DFT results

SrPdAs (P63/mmc), on the lattice of SrPdP by optB88-vdW (remark: without LO-TO splitting) => ω_max(Γ) 269 cm⁻¹
GaB2N2P (I-4m2) by DD-r²SCANH => theoretical band-gap energy 2.05 eV
TiRuAgPt intermetallic (Pmmm, orthorhombic) by PBEsol => mean atomic volume 14.7 Å³ per atom
magnesium scandium indium nitride MgSc2InN (P4/mmm, tetragonal) by MACE-MPA-0 (machine-learned potential) => B0 89 GPa
strontium ruthenium mercury oxide Sr2RuHgO6 (C2/m, monoclinic) by PBEsol+SOC => net magnetic moment μ 0.20 Bohr magnetons per atom
rock-salt CdS (Fm-3m) by r2SCAN => mean atomic volume 20.3 Å³ per atom [expt.: CdS (F-43m): volume = 24.81 Å³/atom (diffraction)]
Ga3BP3Sb (Amm2, orthorhombic), at the lattice parameters of Al3BP3Sb by PBEsol (remark: doubtful) => average high-frequency dielectric constant 12.19, static refractive index n(0) averaged over directions 3.491
strontium calcium sulfide SrCaS2 (R-3m, rhombohedral) by r²SCAN+SOC => mean atomic volume 25.3 Å³ per atom
Ti3Ir2NiSi3 (P-62m) by LDA (remark: doubtful: it includes the strain energy of another functional's geometry) => heat of formation -0.83 eV/atom
lanthanum aluminum gallium oxide LaAlGa2O6 (R-3, rhombohedral) by PBEsol => heat of formation -2.59 eV/atom
TiSTe (P-3m1), -3% biaxial strain in the (0001) plane by HSE06 => theoretical band-gap energy 0.00 eV
Zn2SnSiAs4 (I-42m), +0.8% biaxial strain in the (001) plane by PET-OMAD-S (machine-learned potential) => mean atomic volume 23.3 Å³ per atom